- hexagonal CuPt (space group P-6m2, no. 187): PBE calculated E_gap 0.00 eV
- trigonal MgCu2SiO4 (space group P-3m1, no. 164), pressurized to 4 GPa: rigid-ion Morse (force field) atomic volume 10.7 Å³/atom
- hexagonal SnSeTe (space group P63mc, no. 186): rev-vdW-DF2 density of electronic states g(E) within roughly 0.2 eV on either side of the Fermi level 0.621 states/eV per atom
- ferruccite (NaBF4): r2SCAN calculated direct band gap 9.371 eV
- cubic SrMnO3: PBE (remark: not the ground state) Hill shear modulus 101.2 GPa, aggregate Young's modulus Y (VRH) 251.5 GPa, C11 280.2 GPa, C12 104.9 GPa, C44 111.3 GPa, largest atomic spin magnetic moment 2.425 μ_B; vs experimental value: ordered moment 2.6 μB (cubic perovskite, for Mn)
- tetragonal YNi2B2C (space group I4/mmm, no. 139), (110)-plane biaxial strain: -1.5%: PBEsol density of electronic states g(E) within roughly 0.2 eV on either side of the Fermi level 0.431 states/eV per atom, strain energy 5.937 meV per atom, direction-averaged in-plane stress σ_ip (positive for tension) -6.197 GPa
- GeBi2Te4, sheet, uniaxial strain of -1.6% in the sheet plane, transverse to the shortest primitive vector: HSE06@PBE calculated direct band gap 1.470 eV
- BiCu3S3 (space group R-3), -1.6% biaxial strain in the (0001) plane: PBEsol lattice parameter a 6.563 Å, unit-cell edge length c 19.96 Å, crystallographic density D_x 6.634 g/cm^3, mean NN distance 2.380 Å, minimum distance from Bi to its nearest neighbors 2.816 Å, distance from Bi to its farthest first-shell neighbor 2.826 Å; vs experimental value: unstrained BiCu3S3 (phase not stated): density 5.9 g/cm³ (synthetic, fused; specific gravity)
- rhombohedral InGa2AlO6 (space group R3, no. 146), applied [0001]–[11-20] shear of +1.12%: r2SCAN mean NN distance 1.933 Å, minimum distance from Al to its nearest neighbors 1.907 Å, distance from Al to its farthest first-shell neighbor 1.954 Å
- orthorhombic BiGaO3 (space group Imma, no. 74): SevenNet-l3i5 (machine-learned potential) E_f -1.46 eV/atom
- RbK5I6 (space group C2/m): PBE0 calculated direct band gap 5.671 eV
- GeSi3O8 (space group P2/m), -1.2% uniaxial strain along [100]: rev-vdW-DF2 atomic volume 8.3 Å³/atom
- TaNb2VO10 (space group Pm), -1.5% uniaxial strain along [100], other dimensions held: PBE calculated direct band gap 1.752 eV
- hcp Ti, (0001)-plane biaxial strain: +0.8%: GFN1-xTB (tight binding) atomic volume 18.5 Å³/atom; vs experimental value: unstrained Ti (P63/mmc): volume 17.64 Å³/atom (diffraction)
- cubic CaVO3 (space group Pm-3m), at 2.5 GPa: SevenNet-l3i5 (machine-learned potential) atomic volume 11.2 Å³/atom
- orthorhombic BaPbZrHfO6 (space group Pmm2, no. 25): SevenNet-l3i5 (machine-learned potential) lowest optical-branch frequency at the BZ center (negative for an imaginary mode) -51.52 1/cm
- rhombohedral NaKNb2O6 (space group R3, no. 146): HSEsol calculated E_gap 3.50 eV
- YGaN2 (space group P3m1), +1.2% biaxial strain in the (0001) plane: HSE06 calculated E_gap 1.88 eV
- trigonal SrZn2N2 (space group P-3m1, no. 164): PBE (remark: without LO-TO splitting) maximum zone-center phonon frequency (no LO-TO splitting) 439 1/cm
- tetragonal CdSnS2 (space group P4mm, no. 99): LDA (remark: doubtful) density of electronic states g(E) within roughly 0.2 eV on either side of the Fermi level 0.152 states/eV per atom
- orthorhombic Ca4Mg7Zn (space group Amm2, no. 38), (001) plane strained biaxially by +2%, remaining dimensions unchanged: PBE+D3(BJ) density of electronic states g(E) within roughly 0.4 eV on either side of the Fermi level 0.674 states/eV per atom
- alpha-Al2O3 (space group R-3c), -2.4% biaxial strain in the (0001) plane: optB88-vdW atomic volume 8.5 Å³/atom; vs experimental value: unstrained Al2O3 (R-3c): volume 8.47 Å³/atom (diffraction)
- trigonal GaAlSb2 (space group P3m1, no. 156): AM05 calculated E_gap 0.41 eV
- orthorhombic Ag5PS4Cl2 (space group Amm2, no. 38): PBE+D3 (remark: doubtful) hole eff. mass (directional harmonic avg.) 0.903 m0